crystal	space group	system	measured	method	remark	calculated band gap [eV]
SSc2Se	P63/mmc	(11-20) facet, 5.5 Å film	-	DFT (r2SCAN)	-	0.00
Br4Cs2I2Ta	I4/mmm	-	-	hybrid DFT (HSE06)	doubtful: a missing or small moment may come from starting with too little spin, or none	0.00
InGa2Al2N5	I4mm	(110) surface, 4.3 Å film	-	DFT (LDA)	-	0.65
Ti2NbGe2	P4/mbm	(100) surface, 10.2 Å film	-	DFT (r2SCAN)	-	0.00
BeTlCl3	C2/m	(001) surface, 10.5 Å film	-	hybrid DFT (HSE06)	-	5.35
LaAs2	P21/c	(001) surface, 5.1 Å film	-	hybrid DFT (HSE06)	-	0.42
CdZn3S4 (cadmium zinc sulfide)	Cm	-	Cd0.25Zn0.75S (alloy, P63mc): band gap 3.2 eV (film, optical absorption)	hybrid DFT (HSE06)	-	2.87
calcium thiosilicate (Ca2SiS4)	Fddd	(010) facet, 11.9 Å film	-	hybrid DFT (HSE06)	-	3.68
Hf3Zr2Se10	C2/m	-	-	HSE06+D3	-	1.06
AsAuTe	Pnma	(110) facet, 8.5 Å film	-	N12-SX	-	0.00
KPrTe2 (potassium praseodymium telluride)	R-3m	-	-	PBEsol+U	-	0.00
intermetallic Au3Sn3Bi	R-3	(0001) facet, 12.1 Å film	-	hybrid DFT (HSE06)	-	0.00
Li3Hg2In3Se8 (lithium mercury indium selenide)	P-4	-	-	hybrid DFT (HSE06)	-	1.78
Hf2ZrTiN4 (hafnium zirconium titanium nitride)	R-3m	(11-20) facet, 4.7 Å film	-	hybrid DFT (HSE06)	-	0.00
intermetallic Zr3Mn2Au	P4/mmm	(110) facet, 6.7 Å film	-	hybrid DFT (HSE06)	-	0.00
Al4As4GaP	Cm	(010) facet, 6.0 Å film	-	hybrid DFT (HSE06)	-	0.93
Mn2TiS4	Cm	(010) surface, 4.8 Å film	-	hybrid DFT (HSE06)	doubtful	0.51
intermetallic Sc2Zn	I4/mmm	-	-	DFT (LDA)	-	0.00
Ti2AlN	P63/mmc	-	band gap 0 eV (MAX phase, a metal, no gap)	hybrid DFT (HSE06)	-	0.00
AcAsOZn	P4/nmm	(100) facet, 8.3 Å film	-	DFT-PBEsol	-	0.98
CdSn4Se5 (cadmium tin selenide)	I4/m	-	-	sX-LDA	doubtful: the cell's symmetry or starting geometry may have kept it from a lower structure	0.24
CoCu2In3	C2/m	-	-	hybrid DFT (HSE06)	-	0.00
intermetallic MgZnGa	P-6m2	(11-20) facet, 8.7 Å film	-	HSEsol	-	0.00
intermetallic MnRh5In4	P4/mmm	(110) facet, 8.9 Å film	-	HSE03	-	0.00